[G0W0@r2SCAN, before the exciton] KP4N7 [Pnma]: one-shot GW bandgap before subtracting the exciton binding energy = 6.27 eV
[DFT (r2SCAN)] Mo2Nb2Sr3BaO12 [P222]: max. atomic moment = 1.17 Bohr magnetons, μ_0M = 0.00 T, energy of the lowest non-ferromagnetic order relative to the ferromagnetic state = -288 meV per magnetic atom
[DFT (r2SCAN)] ZrLu2S4 [P2/m]: volume per atom = 21.1 Å³ per atom
[DFT (r2SCAN)] AlGd2 [Pnma]: volume per atom = 27.0 Å³ per atom
[DFT (r2SCAN)] LiMg2PS [P3m1]: D_calc = 1.99 g/cm^3, energy relative to competing phases = 104 meV per atom
[DFT (PBEsol)] AuLaSe2 [P2/c]: volume per atom = 26.6 Å³ per atom
[DFT (r2SCAN)] PbAl2Zr4 [Cmmm]: D_calc = 7.12 g/cm^3, energy relative to competing phases = 91 meV per atom, cohesive energy (E_coh) = 5.07 eV per atom, density of states at the Fermi energy = 0.42 per eV per atom
[DFT (PBEsol)] GaZnEuO4 [R3m]: PBEsol energy gap between non-f states at the valency found in the Hubbard-I limit = 2.1 eV
[hybrid DFT (HSE06)] double perovskite barium neodymium niobate (remark: 4f levels left out): calculated E_g = 4.64 eV [experiment: Ba2NdNbO6 (C2/m): band gap = 3.9 eV (nanostructure, UV-visible absorption)]
[r2SCAN+U] K2UCmO6 [I4/mmm]: D_calc = 6.80 g/cm^3, energy relative to competing phases = 40 meV per atom
[DFT (r2SCAN)] InLuLi [P-62m]: calculated E_g = 0.00 eV
[DFT (r2SCAN)] TiRbO2 [I-42d]: volume per atom = 17.3 Å³ per atom
[r2SCAN+D4] SiCH6 [R3]: D_calc = 0.85 g/cm^3, energy relative to competing phases = 39 meV per atom
[r2SCAN+U] sodium hexafluoronickelate(III) [P2_1/c]: D_calc = 3.38 g/cm^3, energy relative to competing phases = -5 meV per atom
[DFT (r2SCAN)] Pb2Pd [I4/mcm]: volume per atom = 23.6 Å³ per atom [experiment: volume = 22.95 Å³/atom (diffraction)]
[HSE06+D3] Cs2S [P63/mmc]: formation energy from the elements = -1.04 eV per atom [experiment: Cs2S (Pnma): formation enthalpy = -359.8 kJ/mol (single crystal, 298 K)]